First-principles data

At the SevenNet-l3i5 (machine-learned potential) level, TaPd$_2$ (space group Immm) ((100) in-plane biaxial strain of -1.5%) shows a V/N of 15.9 Å³ per atom. In the lab, unstrained TaPd2 (Immm) shows a volume of 15.36 Å³/atom (diffraction).
At the r²SCAN level, Ag$_4$Zn$_2$Al (space group Cmmm) (remark: doubtful: the k-mesh, or the interpolation on it, may be too coarse) shows a unit-cell edge length a of 6.885 Å, a b-axis length of 8.411 Å and a unit-cell parameter c of 4.094 Å.
According to HSE06+D3(BJ), Ga$_3$Al$_3$TeSe$_2$S$_3$ (space group P31m) ((0001) in-plane biaxial strain of +2%) has a theoretical smallest direct gap of 1.934 eV, a strain energy of 7.095 meV/atom and a mean in-plane stress (negative in compression) of 2.381 GPa.
At the GGA-PBEsol level, NbRu$_5$Si$_4$ (space group P4/mmm) shows a V/N of 12.9 Å³ per atom.
At the BEEF-vdW level, Rb$_2$CdZnSb$_2$ (space group P-6m2) (remark: without LO-TO splitting) shows a highest optical phonon frequency at Γ of 161 cm^-1.
According to MN12-L, L12 Pt$_3$Ag (space group Pm-3m) ([110] axis strained uniaxially by +2%) has a D(E) averaged from about 0.2 eV below to about 0.2 eV above E$_F$ of 0.863 states/eV per atom and a mean magnitude of the group velocity on the Fermi surface of 4.413 10⁵ m/s.
According to r²SCAN, HgN$_6$ (space group C2) (using the ZnN$_6$ cell parameters) has a lowest ω$_{opt}$(Γ) (< 0 if imaginary) of -41.56 cm^-1.
According to EAM (force field), PtAg$_2$Cu$_3$ (space group P-6m2) has a lowest ω$_{opt}$(Γ) (< 0 if imaginary) of 31.87 cm^-1.
At the GGA-PBEsol level, KAuS (space group Cmcm) shows a θ$_D$^el of 132.0 K.
According to r²SCAN, SnSi$_4$C$_5$ (space group I-4) has a unit-cell edge length a of 7.083 Å, a unit-cell parameter c of 4.496 Å, a calculated density of 4.286 g/cm3 and an average nearest-neighbor distance of 1.913 Å.
According to GGA-PBEsol, stannite Cu$_2$ZnSiTe$_4$ ((100) in-plane biaxial strain of +1.2%) has a strain energy of 1.704 meV/atom and a mean in-plane stress (negative in compression) of 0.866 GPa.
At the PET-MAD-S 1.6+D3(BJ) (machine-learned potential) level, Zn$_6$Te$_5$S (space group Cm) ((001) in-plane biaxial strain of -1%) shows a lowest ω$_{opt}$(Γ) (< 0 if imaginary) of 43.12 cm^-1.
At the DFT-LDA level, Fe$_5$SiAs (space group P4/mmm) ((001) in-plane biaxial strain of -3%, no out-of-plane cell relaxation) shows a D(E) averaged from about 0.2 eV below to about 0.2 eV above E$_F$ of 1.434 states/eV per atom, a spin polarization near E$_F$ of -31.59 % and a maximum site-projected spin moment of 1.724 μ_B.
At the BEEF-vdW level, TiIn$_3$ (space group I4/mmm) shows a ΔH$_f$ of 0.01 eV per atom.
According to DD-RSH-CAM, NbCoSn half-Heusler has a theoretical smallest direct gap of 1.123 eV.
At the GGA-PBEsol level, La2TeS (space group R-3m) shows a second-order elastic constant C$_{13}$ of 58.38 GPa, a second-order elastic constant C$_{33}$ of 104.7 GPa, a second-order elastic constant C$_{44}$ of 59.00 GPa, a polarization-averaged intraband plasma energy of 2.372 eV, an unscreened plasma energy in the basal plane of 2.762 eV and a (ρλ)_avg over directions of 39.72 10⁻¹⁶ Ω m².